[HSE06] Rb3K3TeS2Se3 (R3) (remark: without LO-TO splitting): top zone-centre optical mode = 373 1/cm
[optB88-vdW] Pt3SeS5 (R3) (remark: without LO-TO splitting): top zone-centre optical mode = 334 1/cm
[MACE-MPA-0 (machine-learned potential)] orthorhombic nickel germanide (#62) (remark: without LO-TO splitting): top zone-centre optical mode = 251 1/cm
[r2SCAN] NbO₄Sr₂ (#139) (remark: without LO-TO splitting): top zone-centre optical mode = 626 1/cm
[PET-MAD-S 1.6 (machine-learned potential)] AgAu₆Pd (#139) (remark: without LO-TO splitting): top zone-centre optical mode = 154 1/cm
[PET-OMAD-S+D3(BJ) (machine-learned potential)] carbon disulphide (#64), at 6 GPa (remark: without LO-TO splitting): top zone-centre optical mode = 1558 1/cm [expt.: CS2 (Cmce) at ambient pressure: highest zone-centre phonon 1530 cm⁻¹ (ATR infrared)]
[PBEsol] silicon-III, +1% biaxial strain in the (110) plane (remark: without LO-TO splitting): top zone-centre optical mode = 447 1/cm [expt.: unstrained Si (diamond cubic, Fd-3m): highest zone-centre phonon 520 cm⁻¹ (single crystal, micro-Raman)]
[r2SCAN] BiO₂Y₂ (#139), +4.5% uniaxial strain along [100], other dimensions held (remark: without LO-TO splitting): top zone-centre optical mode = 512 1/cm
[r2SCAN] ordered Al₁.₅In₀.₅S₃ (#8), +3% biaxial strain in the (001) plane (remark: without LO-TO splitting): top zone-centre optical mode = 503 1/cm
[PBEsol] ordered AlAs₀.₂₅P₀.₇₅ (#156) (remark: without LO-TO splitting): top zone-centre optical mode = 451 1/cm
[PBEsol] ordered In₀.₈Ga₀.₂As (#44), -3% uniaxial strain along [100], other dimensions held (remark: without LO-TO splitting): top zone-centre optical mode = 252 1/cm [expt.: unstrained In0.8Ga0.2As (alloy, F-43m): highest zone-centre phonon 250 cm⁻¹ (far-infrared reflectivity)]
[PBEsol] IrPt₁₀Rh (#139), at 3 GPa (remark: without LO-TO splitting): top zone-centre optical mode = 215 1/cm
[LDA] CGe₃Si₆ (#44) (remark: without LO-TO splitting): top zone-centre optical mode = 543 1/cm
[r2SCAN] CdSe₂Te₃Zn₄ (#160), +1% uniaxial strain along [1-100] (remark: without LO-TO splitting): top zone-centre optical mode = 223 1/cm
[HSE06] AlGaIn₂N₄ (#156) (remark: without LO-TO splitting): top zone-centre optical mode = 773 1/cm
[PBEsol] NbRhSi (F-43m) (remark: without LO-TO splitting): top zone-centre optical mode = 294 1/cm
[WC] CaNa₂O₂ (#164) (remark: without LO-TO splitting): top zone-centre optical mode = 407 1/cm
[rVV10] PtS₆SnZr (#156), +1.5% shear strain between [11-20] and [1-100] (remark: without LO-TO splitting): top zone-centre optical mode = 339 1/cm
[HSE06+D3] AuC₂N₃ (#63) (remark: without LO-TO splitting): top zone-centre optical mode = 2523 1/cm
[HSE06] Cu₂LaMg (#225), +1.2% biaxial strain in the (111) plane (remark: without LO-TO splitting): top zone-centre optical mode = 216 1/cm
[r2SCAN] As₅PTa₆ (#189) (remark: without LO-TO splitting): top zone-centre optical mode = 354 1/cm
[r2SCAN] CaTiF6 (Fm-3m), +2% uniaxial strain along [110] (remark: without LO-TO splitting): top zone-centre optical mode = 652 1/cm
[r2SCAN] Hg₄SSeTe₂ (#121), +2.4% uniaxial strain along [110], other dimensions held (remark: without LO-TO splitting): top zone-centre optical mode = 218 1/cm
[PBEsol] ordered Ge₁.₅Si₁.₅C (#25), at 6 GPa (remark: without LO-TO splitting): top zone-centre optical mode = 643 1/cm
[HSE06] ordered Mg₀.₂Cd₀.₈O (#82), -0.75% uniaxial strain along [001] (remark: without LO-TO splitting): top zone-centre optical mode = 509 1/cm
[PBEsol] ordered Si₂.₅Ge₁.₅C (#160), at 2 GPa (remark: without LO-TO splitting): top zone-centre optical mode = 724 1/cm
[vdW-DF-cx] AuBrLi₂ (#225) (remark: without LO-TO splitting): top zone-centre optical mode = 279 1/cm
[rVV10] Br₄ClHf₂I (#6) (remark: without LO-TO splitting): top zone-centre optical mode = 276 1/cm
[PBEsol] BiGaMg₂O₆ (#146), -4.5% biaxial strain in the (10-10) plane (remark: without LO-TO splitting): top zone-centre optical mode = 672 1/cm
[MACE-MPA-0 (machine-learned potential)] Zr3HfCN3 (P4mm) (remark: without LO-TO splitting): top zone-centre optical mode = 493 1/cm
[PBEsol] TeSeO6 (R-3) (remark: without LO-TO splitting): top zone-centre optical mode = 735 1/cm
[HSE06] MnNb₂Ru (#225) (remark: without LO-TO splitting): top zone-centre optical mode = 250 1/cm